Compound	Space group	System	Method	Result	lab value
Cu2K2SeTe	No. 187	-	HSE	calculated minimum direct band gap 0.833 eV	-
MgSbS2Br	No. 12	-	r²SCAN0	calculated minimum direct band gap 3.449 eV	-
ZnCu2Sr2O2Se2	No. 139	-	r²SCAN	calculated minimum direct band gap 1.149 eV	band gap = 2.16 eV (powder, diffuse reflectance)
Rb2PdF3Cl	Amm2	+2.25% shear strain between [001] and [010]	HSE	calculated minimum direct band gap 3.800 eV; elastic strain energy 0.490 meV per atom; shear stress 0.293 GPa	-